First-principles data

Task: estimate the r2SCAN meta-GGA result for Hf2Zr3Ir3N (space group P4/mmm).
Answer: volume 17.0 Å³/atom

Task: estimate the r²SCAN, from the optical spectrum result for Zr2PbC (space group P63/mmc).
Answer: plasma energy of the free electrons 4.94 eV

Q: What does r²SCAN+rVV10 give for Ca2HfTiN4 (space group Pmm2)?
A: The formation energy is -1.67 eV/atom.

Q: What does r2SCAN meta-GGA give for Ba2LaInO5 (space group Pna21)?
A: The density is 6.30 g/cm³ and the cohesive energy is 5.51 eV/atom.

Q: What does HSE06 hybrid DFT give for Al2TeS4 (space group I4/m)?
A: The computed least direct gap is 2.85 eV.

Measurements on GeAs2 (orthorhombic GeAs2 type, Pbam) find a band gap of 1.06 eV.
Task: estimate the HSE06 hybrid DFT result for germanium diarsenide (space group Pnma).
Answer: computed band gap 0.53 eV

Q: What does GGA-PBE give for YAu2Sn (space group Fm-3m)?
A: The volume is 21.9 Å³/atom.

Task: estimate the HSE06 hybrid DFT result for antiperovskite Ca3SnO.
Answer: computed band gap 0.37 eV

Q: What does HSE06 hybrid DFT give for LiNO2 (space group Imm2)?
A: The computed band gap is 4.00 eV.

When ReO3 (Pm-3m) is measured, the formation enthalpy is -610.9 kJ/mol (cubic, 298 K).
Task: estimate the r2SCAN meta-GGA result for cubic rhenium trioxide (space group Pm-3m).
Answer: formation energy -1.76 eV/atom

Task: estimate the r²SCAN+D4 result for ZnMoTeO6 (space group P21212).
Answer: net magnetic moment 0.00 μB/atom

As measured, ThGeTe (tetragonal) has a density of 8.97 g/cm³ (powder, X-ray density).
Task: estimate the r²SCAN+rVV10 result for ThGeTe (space group I4/mmm).
Answer: density 8.83 g/cm³, cohesive energy 5.46 eV/atom and states at Fermi level 0.20 per eV per atom

Task: estimate the HSE06+D3 result for YI3 (space group R-3).
Answer: net magnetic moment 0.00 μB/atom

Q: What does r²SCAN+rVV10 give for HgInGaSe2 (space group Pmn21)?
A: The net magnetic moment is 0.00 μB/atom.

Task: estimate the r2SCAN meta-GGA result for Ca2ZnP2 (space group Cmc21).
Answer: formation energy -1.16 eV/atom

Task: estimate the GGA-PBEsol result for ScPd5Be2 (space group I4/mmm).
Answer: logarithmic mean energy of the phonons that couple 21.7 meV and product of λ and the phonons' mean square energy 169 meV²

Experimentally, Mn2O3 (Ia-3) has a volume of 10.44 Å³/atom (diffraction).
Task: estimate the r2SCAN meta-GGA result for manganese(III) oxide (space group R-3).
Answer: volume 10.0 Å³/atom

Task: estimate the PBEsol, for the best-conducting or the mean polarisation result for titanium monoselenide (space group P63/mmc) (wavelength: 633, thickness: 200).
Answer: energy of the lowest plasmon for the best-conducting or the mean polarisation 20.76 eV

Q: What does GGA-PBE give for Sr6PdPt (space group Fm-3m)?
A: The volume is 54.9 Å³/atom.

Q: What does r²SCAN+D3 give for ArCl2 (space group Ibam)?
A: The formation energy is -0.12 eV/atom.

Task: estimate the r2SCAN meta-GGA result for HfGeTe (space group P4/nmm).
Answer: phonon-limited resistivity at 300 K 16.4 μΩ cm

Experimentally, ZnMoO4 (P2/c) has an optical gap of 3.17 eV (at an unstated temperature, by optical absorption, on a powder of microcrystals).
Task: estimate the HSE06 hybrid DFT result for zinc molybdate (space group Fd-3m).
Answer: computed least direct gap 5.51 eV

Q: What does r²SCAN+rVV10 give for Sr3As10P4 (space group P21/c) (remark: without LO-TO splitting)?
A: The highest zone-center phonon frequency is 362 cm-1.

When ZnWO4 (P2/c) is measured, the formation enthalpy is -293 kcal/mol, or -2.12 eV/atom (298 K).
Q: What does r²SCAN+rVV10 give for zinc tungstate (space group P2/c)?
A: The formation energy is -2.18 eV/atom.